## AuCuSn8 (C222), -2% uniaxial strain along [100]
PBEsol results
lattice constant a: 6.308 Å

## GeSc₂Te₄ (I4̄m2)
PBEsol results
formation energy: -0.82 eV per atom

## MgGeO₃ (magnesium metagermanate) (Cm)
SevenNet-0 (machine-learned potential) results
lowest optical phonon at the zone centre (negative if imaginary): 90.13 cm⁻¹

## ordered Ga₀.₅Al₀.₅As (F4̄3m)
PBE0@PBE results
theoretical band gap: 2.29 eV

## CsSn₂Cl₅ (I4/mcm), (001) in-plane biaxial strain of +1%
PBE results
lattice constant a: 8.311 Å
lattice constant c: 15.45 Å
density: 3.409 g/cm³
mean distance to the nearest neighbour: 2.784 Å
shortest distance from Cs to its first shell of neighbours: 3.690 Å
longest distance from Cs to its first shell of neighbours: 3.862 Å
measured: unstrained CsSn2Cl5 (I4/mcm): a = 8.153, c = 14.882 Å (diffraction structure refinement)

## CaScGa8 (C2/m), +0.75% shear strain between [001] and [010]
PBEsol results
remark: doubtful
density of states within about 0.2 eV of the Fermi level: 0.408 states/eV per atom

## SrMgSe₂ (R3̄m), (0001) in-plane biaxial strain of -1.5%
PET-OMat-S+D3(BJ) (machine-learned potential) results
remark: without LO-TO splitting
highest zone-center phonon: 266 cm⁻¹

## Ba₂PbSnH₈ (P4mm)
r2SCAN+rVV10 results
remark: doubtful: it includes the strain energy of another functional's geometry
formation energy: -0.20 eV per atom